{"compound": "VMoS4", "space_group": "P-6m2, No. 187", "system": "at 1.5 GPa", "method": "rev-vdW-DF2", "cell length a [Å]": 3.149, "lattice constant c [Å]": 11.82, "ρ_calc [g cm⁻³]": 4.500, "mean distance to the closest neighbouring atom [Å]": 2.373, "minimum distance from Mo to its nearest neighbors [Å]": 2.402, "longest Mo–X distance (X = first-shell neighbor) [Å]": 2.402}
{"compound": "CoMn2Li3O6", "space_group": "P1, No. 1", "method": "PBE+U", "maximum local spin moment [μ_B]": 3.840}
{"compound": "CuLiIBr", "space_group": "R3m, No. 160", "method": "PET-MAD-S 1.6 (machine-learned potential)", "second-order elastic constant C44 [GPa]": 5.80}
{"compound": "CdSnAl4O8", "space_group": "C2/m", "method": "SevenNet-l3i5 (machine-learned potential)", "enthalpy of formation [eV atom⁻¹]": -2.11}
{"compound": "CsCl-type PdCu", "system": "(001) in-plane biaxial strain of -1%", "observed": "unstrained PdCu (Pm-3m): volume 13.34 Å³/atom (diffraction)", "method": "AM05", "V/N [Å³ per atom]": 12.8}
{"compound": "TaAgS3", "space_group": "R3c, No. 161", "method": "GGA-PBEsol", "directionally averaged hole effective mass (harmonic mean) [m0]": 1.029}
{"compound": "HfSi2N3", "space_group": "I4/mmm, No. 139", "method": "MACE-MPA-0 (machine-learned potential)", "remark": "without LO-TO splitting", "maximum zone-center phonon frequency (no LO-TO splitting) [cm⁻¹]": 638}
{"compound": "Sn4Cu3Au", "space_group": "P2/m, No. 10", "system": "uniaxial strain ε = +3% along [100]", "method": "GGA-PBEsol", "E_strain [meV per atom]": 6.365, "longitudinal stress in uniaxial tension (+) or compression (−) [GPa]": 3.590}
{"compound": "ordered Sn0.5Si0.5O2", "space_group": "Cmmm, No. 65", "system": "(010) in-plane biaxial strain of +2.4%", "method": "RPBE", "E_strain [meV per atom]": 22.11, "average in-plane normal stress (+ tensile, − compressive) [GPa]": 13.17}
{"compound": "ordered Ge0.5Si0.5O2", "space_group": "Pc, No. 7", "system": "uniaxial strain ε = +1.5% along [010]", "method": "GGA-PBEsol", "cell length a [Å]": 5.029, "lattice constant b [Å]": 7.166, "lattice constant c [Å]": 5.142, "ρ_calc [g cm⁻³]": 2.952, "mean distance to the closest neighbouring atom [Å]": 1.666, "minimum distance from O to its nearest neighbors [Å]": 1.619}
{"compound": "Pb3Mg2S4Se", "space_group": "Imm2, No. 44", "method": "GGA-PBEsol", "cell length a [Å]": 3.958, "lattice constant b [Å]": 5.783, "lattice constant c [Å]": 20.26, "ρ_calc [g cm⁻³]": 6.282, "mean distance to the closest neighbouring atom [Å]": 2.739, "minimum distance from Pb to its nearest neighbors [Å]": 2.810}
{"compound": "CdPbS2O6", "space_group": "Pm, No. 6", "system": "uniaxial strain ε = +3% along [001]", "method": "LDA", "E_strain [meV per atom]": 1.827, "longitudinal stress in uniaxial tension (+) or compression (−) [GPa]": 1.488}
{"compound": "cubic K3Sb", "system": "at 1 GPa", "method": "MACE-MPA-0 (machine-learned potential)", "remark": "without LO-TO splitting", "maximum zone-center phonon frequency (no LO-TO splitting) [cm⁻¹]": 136}
{"compound": "VMg4N4", "space_group": "P-43m, No. 215", "system": "(001) in-plane biaxial strain of +2.4%", "method": "r2SCAN+rVV10", "calculated bandgap energy [eV]": 0.00}
{"compound": "antifluorite Mg2Ge", "space_group": "Fm-3m", "observed": "bulk modulus 54.6 GPa (single crystal, from measured single-crystal elastic constants)", "method": "MACE-MPA-0 (machine-learned potential)", "incompressibility [GPa]": 51}
{"compound": "RhCuAl4", "space_group": "Cmmm", "method": "revPBE", "mean density of states in a window of roughly ±0.2 eV centred on E_F [states/eV per atom]": 0.402}